Within rMS-RPBEl, NdCuGa$_{3}$ (No. 107) is found to have a cell volume per atom of 18.7 A^3/atom. Experimentally, it has a volume of 18.39 Å³/atom (293 K, diffraction). Within PBEsol, Ni$_{3}$Pt$_{5}$Si$_{4}$ (No. 5) is found to have a calculated E$_{g}$ of 0.00 eV. Within LDA, Pt$_{4}$Rh (No. 87) is found to have an electronic density of states near the Fermi level (within about 0.2 eV) of 1.893 states/eV per atom. AgAl$_{2}$S$_{4}$ (No. 111) (biaxial ε$_{∥}$ = +0.5%, (001) plane) was studied in BLYP, where its cell volume per atom equals 24.1 A^3/atom. Within r2SCAN, RhPtAgAl (F-43m) is found to have a cell volume per atom of 15.1 A^3/atom. Ti4S5Se2Te (P3m1) (on the lattice of Mo4S5Se2Te) was studied in TASK, where its total magnetic moment per atom equals 0.08 μB/atom. Within r2SCAN+D3(BJ), ZrNbSn$_{2}$Te$_{8}$ (No. 6) is found to have a formation energy from the elements of -0.43 eV per atom. ZrRu$_{2}$N (No. 129) (lattice fixed to that of ZrNb$_{2}$N) was studied in LDA, where its total magnetic moment per atom equals 0.07 μB/atom.